1. orthorhombic Ba2Sr3Pd (space group #71): r²SCAN lattice constant a 4.502 Å, lattice constant b 6.046 Å, lattice constant c 22.52 Å, density 3.489 g/cm³, mean distance to the nearest neighbour 3.489 Å, shortest distance between two atoms 3.023 Å
2. SrMg2I6, substitutional bromine impurity at the iodine site (next to 2 Mg and 1 Sr) in a sheet, 1 of 18 replaced: HSE lattice constant a 4.323 Å, lattice constant b 22.92 Å, height between the outermost atoms 3.638 Å, mean distance from the doped site to its 3 nearest neighbours 2.860 Å, change in area per atom -0.829 %
3. trigonal MnTa2S4Se2 (space group #156), substitutional zirconium impurity at the tantalum site (site 1 of 2), 1 of 8 replaced: r2SCAN+rVV10 (remark: not the ground state) lattice constant a 3.375 Å, lattice constant c 18.96 Å, mean distance from the doped site to its 6 nearest neighbours 2.549 Å, change in volume per atom 1.355 %
4. monoclinic NiVO4 (space group #12): GGA-PBEsol lattice constant a 11.55 Å, lattice constant b 3.702 Å, lattice constant c 6.301 Å, density 4.491 g/cm³, mean distance to the nearest neighbour 1.770 Å, β of the conventional cell 107.7 °
5. PtPd (space group P-6m2): r²SCAN lattice constant a 2.732 Å, lattice constant c 4.691 Å
6. polar orthorhombic ZrO2: r²SCAN lattice constant a 5.287 Å, lattice constant b 5.073 Å, lattice constant c 5.097 Å; vs experiment: a = 5.26, b = 5.068, c = 5.077 Å (diffraction, on the paper's own axes)
7. tetragonal WPd2Ag (space group #123): r²SCAN lattice constant a 2.795 Å, lattice constant c 7.951 Å
8. gray antimony (Sb), tantalum substitutional, 1 of 54 replaced: r²SCAN lattice constant a 4.339 Å, lattice constant c 11.41 Å, mean distance from the doped site to its 6 nearest neighbours 2.876 Å, change in volume per atom -1.687 %